At the DFT (PBEsol) level, VCoSi in P6₃/mmc shows a density of states within about 0.4 eV of the Fermi level of 1.021 states/eV per atom.

At the PET-MAD-S 1.6 (machine-learned potential) level, Y₃GaN in Pm3̄m shows a longitudinal speed of sound in a polycrystal of 5.827 km/s, a transverse speed of sound in a polycrystal of 3.538 km/s and an elastic Debye temperature of 418.8 K.

According to DFT (PBEsol), Hf₂Zr₂RuRh₃ in Cm (m/n superlattice, m = 2, n = 2) has a density of states within about 0.4 eV of the Fermi level of 0.493 states/eV per atom.

At the DFT (PBEsol) level, Cs₃RbK₂As₂ in P3m1 (remark: doubtful: the gap is so narrow that the bands may be crossed or inverted) shows a calculated band gap of 0.07 eV.

At the DFT (r2SCAN) level, Na₄SiGeO₆ in Cm (m/n superlattice, m = 1, n = 1) shows a formation energy of -2.29 eV per atom.

At the hybrid DFT (HSE06) level, BeHgSiGeAs₄ in P2 (m/n superlattice, m = 2, n = 2) shows a mean distance from Si to its 4 nearest neighbours of 2.376 Å and a mean distance from Ge to its 4 nearest neighbours of 2.440 Å.

At the DFT (PBEsol) level, C15 ScAl2 in Fd-3m shows a density of states within about 0.4 eV of the Fermi level of 0.566 states/eV per atom, a shear modulus (Hill average) of 73.60 GPa, a Young's modulus (Hill average) of 174.6 GPa, an elastic constant C11 of 199.3 GPa, an elastic constant C12 of 39.45 GPa and an elastic constant C44 of 69.65 GPa.

According to PBEsol+D3, Mg₃ZnS₄ in P4̄3m has a formation energy of -1.32 eV per atom.

According to MS2, B1 cadmium oxide has a density of states within about 0.4 eV of the Fermi level of 0.293 states/eV per atom.

According to DFT (r2SCAN), CdY3Al2 in P4/mmm has a formation energy of -0.45 eV per atom.

According to DFT (r2SCAN), Na₂SrSeS in P3̄m1 (m/n superlattice, m = 4, n = 4) has a formation energy of -1.71 eV per atom.

At the PET-OMat-S (machine-learned potential) level, Mn₄Fe₂AlGa in Pmmm (m/n superlattice, m = 1, n = 1) shows a volume of 12.3 Å³ per atom.

In the lab, Cu2GeS3 (Cc) shows a formation enthalpy of -213.7 kJ/mol (298 K, EMF with Cu4RbCl3I2 solid electrolyte). According to DFT (PBEsol), copper germanium sulfide in Imm2 has a formation energy of -0.37 eV per atom.

According to DFT (r2SCAN), YNi₂SiGe in Pma2 (m/n superlattice, m = 2, n = 2) has a volume of 15.2 Å³ per atom.

According to DFT (LDA), TaMnO₂F₄ in P4/mmm (m/n superlattice, m = 1, n = 1) (remark: doubtful: it includes the strain energy of another functional's geometry) has a formation energy of -2.75 eV per atom.

At the hybrid DFT (HSE06) level, La2SeSF2 in P21/m (2 + 2 superlattice) shows a volume of 19.7 Å³ per atom.